Crystal, Symmetry, System, Theory, Remark, Result, experiment
MnPdPt2O6, "Cccm, no. 66", -, r2SCAN+U, -, largest atomic magnetic moment 3.31 μB; magnetization 0.35 T; magnitude of the spin polarization at the Fermi level 81 %; energy of the lowest non-ferromagnetic order relative to the ferromagnetic state 22 meV per magnetic atom, -
Sr4BiO7, P21, -, HSE06, without scattering by spins, "κ_lat (a axis, 300 K, HSE06 BTE) 1.80 W m⁻¹ K⁻¹; phononic thermal conductivity κph parallel to the crystallographic b axis at 300 K from the BTE at the HSE06 level 1.50 W m⁻¹ K⁻¹; κL along c at 300 K (HSE06, phonon BTE) 1.74 W m⁻¹ K⁻¹; isotropic average of κl at 300 K in the absence of isotopic disorder (HSE06 Boltzmann transport calculation) 1.67 W m⁻¹ K⁻¹; lattice thermal conductivity along the most conductive direction at 300 K from the Boltzmann transport equation with HSE06 1.82 W m⁻¹ K⁻¹", -
SrZn2(AsO4)2, P21/c, -, r²SCAN, -, shear modulus 21 GPa; Young modulus 56 GPa, -
SrLa2MoO6, "P21/c, no. 14", -, r2SCAN+U, -, largest atomic magnetic moment 1.11 μB; magnetization 0.00 T; energy of the lowest non-ferromagnetic order relative to the ferromagnetic state -2 meV per magnetic atom, -
InSn2Br5(101), "I4/mcm, no. 140", -, r2SCAN+rVV10, -, surface energy γ 0.23 J m⁻², -
rhombohedral CuFeO2, -, temperature: 300, Boltzmann equation in r2SCAN+rVV10, without scattering by spins, average lattice thermal conductivity at 300 K (r2SCAN+rVV10) 18.4 W m⁻¹ K⁻¹; 300 K lattice thermal conductivity (LTC) in the lowest-κ direction from r2SCAN Boltzmann transport calculations 14.35 W m⁻¹ K⁻¹; r2SCAN Boltzmann-transport lattice thermal conductivity anisotropy (highest/lowest direction) at 300 K 1.84, thermal conductivity = 6 W/(m K) (304 K)
ErBO3, "P-1, no. 2", -, PBE0, 4f moments left out, net spin moment 0.00 μB/atom, -
CuGe3Si, "P-3m1, no. 164", -, SCAN, -, calculated density 5.23 g/cm^3; total density of states (TDOS) at EF 0.07 per eV per atom, -
Ag2SnTe3, Cmc21, -, r2SCAN+rVV10, -, calculated electronic band gap 0.24 eV, "Ag2SnTe3 (phase not stated): band gap = 0.08 eV (thermal gap, transport)"
Pd2H3(10-10), "R-3c, no. 167", -, r²SCAN, -, surface energy γ 0.47 J m⁻², -
MoReB, "Fmmm, no. 69", -, r²SCAN, -, incompressibility 354 GPa, -
ordered In0.875Ga0.125P, "F-43m, no. 216", -, perturbation theory (r2SCAN), -, electronic dielectric constant supplied to AMSET 9.7, -